r²SCANh predicts that V4CaO9 (P4/n, No. 85) has a theoretical least direct gap of 3.16 eV, a density of 3.75 g/cm³ and an energy above competing phases of 4 meV/atom.
r2SCAN meta-GGA predicts that Mn2FeGe3 (Cmmm) has a shear modulus of 83 GPa and a Young's modulus of 205 GPa.
HSE06 hybrid DFT gives LiGe2Te3 (Pnma, No. 62) a theoretical band gap of 0.00 eV.
HSE06 hybrid DFT predicts that double perovskite ReSr2LiO6 (I4/m, No. 87) has a magnetic moment of 0.00 μB/atom.
derived from the study of a defect (r²SCAN, against HSE06's band edges), and from the study of self-trapping (r²SCAN, with the carrier's self-interaction removed) predicts that the H_i defect in B1 MgO has a cost of replacing a hole by a proton of -0.28 eV.
a calculation of effective masses (r²SCAN on HSE06's structure, without spin-orbit coupling) predicts that ordered Mg0.8Hg0.2S (Cmc21, No. 36) has a distance from the electrons' edge to the other spin's of 0.00 eV, an electrons' distance to the next band at their edge of 0.95 eV, a holes' least distance to the next band, among the states near their edge of 0.00 eV, a hole mass in the lightest direction of 1.48 mₑ, a hole mass in the heaviest direction of 35.13 mₑ and a distance from the holes' edge to the other spin's of 0.00 eV.
r2SCAN meta-GGA predicts that Hf16CrSc7N16 (Fmmm, No. 69) has a bulk modulus of 177 GPa.
r2SCAN meta-GGA gives ScBi8Lu7O32(111) surface (I222, No. 23) a surface energy of 1.01 J/m2.
GGA-PBEsol predicts that ScGe3 (Cmcm) has a formation energy of -0.48 eV/atom.
r2SCAN meta-GGA predicts that In2Fe3(0001) surface (R-3m, No. 166) has a surface energy of 0.86 J/m2.
r²SCANh predicts that BeCd2O3 (Cmc21, No. 36) has a theoretical band gap of 1.97 eV.
r²SCAN+rVV10 predicts that Ni3Nb(102) surface (Pmmn, No. 59) (NSP calculation) has a surface energy of 2.90 J/m2.
r²SCAN+rVV10 gives Nb3Si2 (P4/mbm, No. 127) an elongation of the equilibrium shape of 1, a flatness of the equilibrium shape of 1.01, a share of the equilibrium shape on its main form of face of 46 %, a mean surface energy of the equilibrium shape of 2.486 J/m², a formation energy of a 5 nm particle of -0.412 eV per atom and a sphericity of the equilibrium shape of 0.96.
r²SCAN+DMFT at 600 K, paramagnetic gives α-Sr2VO4 (I4/mmm) (double counting: following, kelvin: 600) a paramagnet's gap by DMFT of 0.0 eV. In the lab, Sr2VO4 (I4/mmm) shows a band gap of 0.2 eV (film, optical conductivity).
r2SCAN meta-GGA predicts that Pt4Pd4Nb (I4/mmm, No. 139) has a shear modulus of 75 GPa and a Young's modulus of 202 GPa.
r²SCAN+rVV10 gives CuKSe4 (P212121, No. 19) a density of 4.61 g/cm³, an energy above competing phases of 0 meV/atom and a cohesive energy of 3.12 eV/atom.